Crystal & Space group & System & Functional & Remark & Result & observed \\
\hline
YPtSb & F-43m & Ge substituting for Sb, 12.5% Ge & PBEsol & - & calculated largest gap near E$_F$ 0.438 eV; calculated occupied-unoccupied gap 0.000 eV & undoped YPtSb (F-43m): band gap = 0.16 eV (high-temperature resistivity) \\
GaAl$_5$Sb$_6$ & No. 156 & $\mathrm{Li_{i}}^{×}$ defect, supercell size: 36 atoms & r2SCAN & - & calculated largest gap near E$_F$ 0.993 eV; calculated occupied-unoccupied gap 0.000 eV & - \\
Sb$_2$STe$_2$ & No. 160 & $\mathrm{As_{Te}}$ defect (3-fold site), As doping level: 7.14% & r2SCAN+rVV10 & - & calculated largest gap near E$_F$ 0.373 eV; calculated occupied-unoccupied gap 0.000 eV & - \\
ordered In$_{0.5}$Ga$_{0.5}$Se & - & 2D slab & HSE06 & - & calculated largest gap near E$_F$ 2.568 eV; calculated occupied-unoccupied gap 2.568 eV & - \\
hafnium disulfide & - & $\mathrm{Sb_{S}}$ defect in a sheet, Sb doping level: 12.5% & HSE06 & doubtful: the moment doesn't fit the electron count, so bands are partly filled on this k-mesh & calculated largest gap near E$_F$ 0.623 eV; calculated occupied-unoccupied gap 0.000 eV; total magnetization of the cell 0.556 Bohr magnetons; max. atomic spin moment m$_s$ 0.175 Bohr magnetons & - \\
Sc$_2$InAl$_3$N$_6$ & No. 38 & - & HSE06 & - & calculated largest gap near E$_F$ 1.751 eV; calculated occupied-unoccupied gap 1.751 eV & - \\
ScGaO3 & R3c & - & PBEsol & - & calculated largest gap near E$_F$ 3.526 eV; calculated occupied-unoccupied gap 3.526 eV & - \\
MnHg$_2$S$_3$ & No. 119 & - & HSE06 & - & calculated largest gap near E$_F$ 1.413 eV; calculated occupied-unoccupied gap 1.413 eV; max. atomic spin moment m$_s$ 4.166 Bohr magnetons & - \\
rutile-type zirconia & No. 136 & $\mathrm{F_{O}}$ defect, 1/16 substitution & LDA & - & calculated largest gap near E$_F$ 3.580 eV; calculated occupied-unoccupied gap 0.000 eV & undoped ZrO2 (P21/c): band gap = 5.5 eV \\
Cd$_2$ZnSTe$_2$ & No. 156 & - & PBE+D3(BJ) & - & calculated largest gap near E$_F$ 0.333 eV; calculated occupied-unoccupied gap 0.333 eV & - \\
sulfur & No. 152 & $\mathrm{Bi_{S}}$ defect, 1/27 substitution & r2SCANh & doubtful & calculated largest gap near E$_F$ 1.821 eV & undoped S (orthorhombic, Fddd): band gap = 2.6 eV \\
ordered GaP$_{0.5}$As$_{0.5}$ & No. 3 & - & HSE06@PBE & - & calculated largest gap near E$_F$ 1.956 eV; calculated occupied-unoccupied gap 1.956 eV & GaP0.5As0.5 (alloy, F-43m): band gap = 2.0 eV (300 K) \\